In the lab, unstrained ZnTe (F-43m) shows a thermal conductivity of 0.18 W/(cm K) (300 K, lattice part) and a thermal conductivity of 18 W/(m K) (300 K). In the lab, unstrained ZnTe (cubic, F-43m) shows a thermal conductivity of 0.18 W/(cm K) (300 K). Within GGA-PBEsol, wurtzite zinc telluride (#186) (-0.75% (10-10) biaxial strain) is found to have a lowest optical phonon at the zone centre (negative if imaginary) of 38.22 cm⁻¹, a mean lattice thermal conductivity at 300 K of 17.34 W/(m K), a lattice thermal conductivity across the c axis at 300 K of 17.12 W/(m K), a lattice thermal conductivity along the c axis at 300 K of 17.79 W/(m K) and a mean lattice thermal conductivity at 300 K with a single isotope of each element of 18.01 W/(m K). hexagonal Zr3Ag3Cu2 (#189) was studied in PET-OMAD-S (machine-learned potential), where its lowest optical phonon at the zone centre (negative if imaginary) equals 105.8 cm⁻¹. Within GGA-PBEsol, Ag2Zn (I4/mmm) is found to have a lowest optical phonon at the zone centre (negative if imaginary) of 97.28 cm⁻¹. Within GFN1-xTB (tight binding), tetragonal Sn2PbSi5 (#111) (-2.25% axial strain in the [001] direction) is found to have a lowest optical phonon at the zone centre (negative if imaginary) of 26.03 cm⁻¹. In experiments on ZnP2 (P43212), the refractive index is 3.28 (single crystal, at 632.8 nm, in the basal plane, 293 K). alpha-ZnP2 (P43212) was studied in GGA-PBEsol, where its lowest optical phonon at the zone centre (negative if imaginary) equals 57.56 cm⁻¹, its mean electronic relative permittivity equals 10.31 and its long-wavelength refractive index (mean over directions) equals 3.211. Within r²SCAN, rhombohedral Sn3Te2Se (#155) is found to have a lowest optical phonon at the zone centre (negative if imaginary) of -103.1 cm⁻¹. tetragonal K2CdSiO4 (#82) was studied in r²SCAN, where its lowest optical phonon at the zone centre (negative if imaginary) equals 58.47 cm⁻¹, its mean electronic relative permittivity equals 2.816, its long-wavelength refractive index (mean over directions) equals 1.678 and its birefringence (extraordinary less ordinary index) equals -0.031. Within PET-OMAD-S (machine-learned potential), tetragonal Y3Rh2Ag (#123) is found to have a lowest optical phonon at the zone centre (negative if imaginary) of 59.90 cm⁻¹.